First-principles data

| compound | symmetry | case | experiment | functional | remark | result |
|---|---|---|---|---|---|---|
| TaRe | Cmmm | Mn substituting for Re, sublattice concentration 1/16 | - | GGA-PBE | - | density of states within about 0.4 eV of the Fermi energy 0.586 states/eV per atom; DOS spin polarization near E_F 8.13 %; net magnetic moment of the simulation cell (spin only) 2.017 μB; maximum local spin moment 2.211 μB |
| HfSn2S5Se | P3m1 | Te substituting for Se, 1 in 4 | - | PET-OMat-S+D3(BJ) (machine-learned potential) | - | ΔE_sub 0.7 eV |
| SnO | Pmn21 | sheet, 4 layers | SnO (P4/nmm): electron affinity 3.8 eV (printed film about 4 nm thick, UPS) | PBE+D3(BJ) | - | E_vac − E_CBM 3.3 eV |
| Ba2ZrHfO6 | P4/mmm | neutral vacant Ba site, 30-atom simulation cell | - | GGA-PBEsol | doubtful | net magnetic moment of the simulation cell (spin only) 0.442 μB; maximum local spin moment 0.043 μB |
| SnSb2Te4 | R-3m | sheet, 1 layer | - | HSEsol | - | calculated bandgap 0.8 eV |
| Ti2GaAl | Pmmm | - | - | r2SCAN+SOC | - | density of states within about 0.4 eV of the Fermi energy 0.723 states/eV per atom |
| Cd2SeTe (11-20) | P3m1 | 6.8 Å thick | - | GGA-PBE | - | mean NN distance 2.679 Å; extent of the slab's atomic coordinates along the surface normal 5.068 Å; min. internuclear distance 2.603 Å |
| GeSi2 | I-4m2 | - | - | HSE | - | calculated min. direct gap 1.233 eV |
| BaPtSi3 | I4mm | neutral vacant Ba site, 25-atom simulation cell | - | LAK | doubtful: the average over energy may be far from the value at the Fermi level itself, and can even change the other way | density of states within about 0.4 eV of the Fermi energy 0.329 states/eV per atom |
| monoclinic HfO2 | P21/c | - | band gap 5.9 eV | HSE | - | calculated bandgap 5.6 eV |
| ScAl3C3 | P63/mmc | Pb substituting for Al (4-fold site), sublattice concentration 1/24 | - | GGA-PBE | - | a 3.376 Å; lattice constant c 16.91 Å; average of the 4 shortest interatomic distances from the doping site 2.249 Å; atomic volume change ΔΩ/Ω_0 1.643 % |
| Al2NP (11-20) | R-3m | 7.8 Å thick | - | PBE+D3(BJ) | - | electron work function 4.6 eV |